DyFe2Ge2 (I4/mmm): theory against experiment

Volume: calculated: PBE 16.23 Å³/atom; r2SCAN 16.58 Å³/atom | expt.: 16.36 Å³/atom (diffraction)
Net moment: calculated: PBE 1.245 μB/atom | expt.: 2.04 μB (saturation moment per atom, in a saturating field, along c, 2 K, SQUID magnetisation at 55 kOe)